Simulation summary

Task: estimate the rSCAN result for tetragonal ordered Si0.5Ge0.5 in I-4m2.
Answer: density of states N(E) averaged over approximately EF ± 0.2 eV 0.340 states/eV per atom and mean magnitude of the group velocity on the Fermi surface 13.72 10⁵ m/s

Task: estimate the GGA-PBE result for trigonal S2V in P-3m1.
Answer: density of states N(E) averaged over approximately EF ± 0.2 eV 0.688 states/eV per atom and mean magnitude of the group velocity on the Fermi surface 3.383 10⁵ m/s

Q: What does PET-OMAD-S (machine-learned potential) give for cryolite-type Cl6Na3Sc (-0.8% biaxial strain in the (001) plane)?
A: The average volume per atom is 23.1 A^3/atom.

Q: What does vdW-DF-cx give for hexagonal CGeSi2 in P-6m2 (at 8 GPa)?
A: The average volume per atom is 14.5 A^3/atom.

Task: estimate the GGA-PBEsol result for O2Ti(B) in C2/m (+2.4% uniaxial strain along [010]).
Answer: directionally averaged hole effective mass (harmonic mean) 3.407 m_e
Measurements on unstrained TiO2 (anatase, I41/amd) find a hole mass of 0.8 m_e (298 K).

Q: What does PET-OMAD-S (machine-learned potential) give for rock-salt SSn in Fm-3m?
A: The average volume per atom is 23.6 A^3/atom.
Measurements on it find a volume of 24.39 Å³/atom (diffraction).

Q: What does GGA-PBE give for Au4Li in R-3m (-1% biaxial strain in the (0001) plane)?
A: The calculated band-gap energy is 0.00 eV.

Task: estimate the GGA-PBE result for tetragonal MoO2.
Answer: calculated density 6.087 g cm⁻³, mean NN distance 2.013 Å, lattice parameter a 4.671 Å, unit-cell parameter c 3.200 Å and average distance from the Mo site to its 6 nearest neighbors 2.041 Å
Experimentally, it has a = 4.847, c = 2.814 Å (diffraction). Experimentally, MoO2 (P21/c) has a density of 6.4 g/cm³ (283 K).

Task: estimate the AM05 result for orthorhombic CuRh3 in Pmmm (on the lattice of Pt3Cu).
Answer: density of states N(E) averaged over approximately EF ± 0.2 eV 1.461 states/eV per atom and mean magnitude of the group velocity on the Fermi surface 2.577 10⁵ m/s

Task: estimate the PET-OMat-S (machine-learned potential) result for tetragonal Fe3Mn3Sn2 in P4mm (remark: without LO-TO splitting).
Answer: top zone-centre optical mode 255 cm⁻¹

Task: estimate the PBE+D3(BJ) result for trigonal Mo3S3Se5W in P3m1 (+2.4% biaxial strain in the (0001) plane).
Answer: directionally averaged hole effective mass (harmonic mean) 0.778 m_e, strain energy per atom 15.45 meV per atom and average in-plane stress (σxx + σyy)/2 (tensile > 0) 5.412 GPa

Task: estimate the GGA-PBEsol result for LiLaSb2 in P4/nmm (-2.25% biaxial strain in the (001) plane) (remark: doubtful).
Answer: density of states N(E) averaged over approximately EF ± 0.2 eV 0.148 states/eV per atom

Q: What does rev-vdW-DF2 give for monoclinic ordered Sb2Se1.5Te1.5 in C2/m?
A: The average volume per atom is 31.4 A^3/atom.

Q: What does PBE0@PBE give for orthorhombic Cd2HgSSe2 in Imm2?
A: The calculated direct band gap is 1.506 eV.

Q: What does MACE-MPA-0 (machine-learned potential) give for orthorhombic B4W in Immm (+0.75% biaxial strain in the (001) plane) (remark: without LO-TO splitting)?
A: The top zone-centre optical mode is 829 cm⁻¹.

Q: What does r2SCAN+rVV10 give for tetragonal O4TaV in P-42_1m (no spin)?
A: The density of states N(E) averaged over approximately EF ± 0.4 eV is 0.723 states/eV per atom.